Computed values

Ru₄Cr₃V in Im-3m by DFT (r2SCAN) -> total magnetic moment per atom 0.92 μB/atom
Ga₂Ce in P6/mmm by DFT (LDA) -> total magnetic moment per atom 0.18 μB/atom [lab value: saturation moment per atom = 0.4667 μB]
Fe₄MoHf₅(110) surface in P4/mmm, 8.8 Å film by DFT (r2SCAN) -> total magnetic moment per atom 0.47 μB/atom
double perovskite IrLa₂MgO₆(010) surface, 11.2 Å film by DFT (r2SCAN) -> total magnetic moment per atom 0.10 μB/atom
GdMg₃(110) surface in Fm-3m, 5.1 Å film by DFT (r2SCAN) (remark: not the ground state) -> total magnetic moment per atom 2.07 μB/atom
SnVTiTaS₈ in P2/m by DFT (r2SCAN) -> total magnetic moment per atom 0.16 μB/atom
Sc2Co3Al in P63/mmc, (10-10) surface, 8.7 Å film by hybrid DFT (HSE06) (remark: doubtful) -> total magnetic moment per atom 0.68 μB/atom
Mn8Co3NiAl4 in P-43m by DFT-PBEsol (remark: doubtful) -> total magnetic moment per atom 0.50 μB/atom